With r²SCAN+rVV10, we obtain for Rb4OICl in Cmcm an average volume per atom of 36 A^3/atom. With r²SCAN+rVV10, we obtain for C₂H₅NaO₆P₂Zn in #14 an average volume per atom of 10 A^3/atom. Experiment gives it a volume of 10.84 Å³/atom (293 K, diffraction). With DFT (r2SCAN), we obtain for Bi₃O₇Ta in #20 an average volume per atom of 15 A^3/atom. With r²SCAN+rVV10, we obtain for LaRbSe₄Si in #4 an average volume per atom of 30 A^3/atom. With r²SCAN+U, we obtain for CsF₆FeSc in #5 an average volume per atom of 19 A^3/atom. Calculations on BaPdP in P213 with DFT (r2SCAN) yield an average volume per atom of 24 A^3/atom. Calculations on Ac₄N₃ in #166 with r²SCAN+rVV10 yield an average volume per atom of 25 A^3/atom. With r²SCAN+rVV10, we obtain for CH8GaN in C2/c an average volume per atom of 9 A^3/atom. Experimentally, it has a volume of 10.07 Å³/atom (150 K, diffraction). Calculations on Re5Co2P12 in Pnnm with DFT (r2SCAN) yield an average volume per atom of 14 A^3/atom. Calculations on Cr₂LiS₄ in #227 with DFT (r2SCAN) yield an average volume per atom of 18 A^3/atom. With r²SCAN+rVV10, we obtain for S₅Sr₂Te₂ in #2 an average volume per atom of 27 A^3/atom. Calculations on Br₉Cs₃Mn₂Pb in #164 with r²SCAN+U+rVV10 yield an average volume per atom of 34 A^3/atom. With DFT (r2SCAN), we obtain for CrNaSSe in #160 an average volume per atom of 19 A^3/atom. With DFT (r2SCAN), we obtain for In₇Sn₂ in #162 an average volume per atom of 27 A^3/atom. Calculations on GaInLa₂Te₅ in #36 with r²SCAN+rVV10 yield an average volume per atom of 32 A^3/atom. Calculations on Fe₆O₃₅V₁₂ in #1 with r²SCAN+U yield an average volume per atom of 12 A^3/atom. With DFT (r2SCAN), we obtain for NiCoCr4S8 in F-43m an average volume per atom of 17 A^3/atom. With r²SCAN+U, we obtain for Na4Y3VO8 in C2/m an average volume per atom of 13 A^3/atom. With r²SCAN+rVV10, we obtain for Cl₆MgPbRb in #163 an average volume per atom of 31 A^3/atom. Calculations on Ni₃Pt₂Y in #191 with DFT (r2SCAN) yield an average volume per atom of 15 A^3/atom. Calculations on Al₂As₃Na₂ in #14 with DFT (r2SCAN) yield an average volume per atom of 23 A^3/atom. Experiment gives Al2As3Na2 (P21/c) a volume of 22.70 Å³/atom (diffraction). Calculations on Ca2Pt2Ge in Fdd2 with DFT (r2SCAN) yield an average volume per atom of 21 A^3/atom. With r²SCAN+rVV10, we obtain for C₉H₆O₇Sr in #2 an average volume per atom of 10 A^3/atom. When it is measured, the volume is 10.61 Å³/atom (200 K, diffraction). With DFT (r2SCAN), we obtain for AsO₄Ta in #7 an average volume per atom of 13 A^3/atom.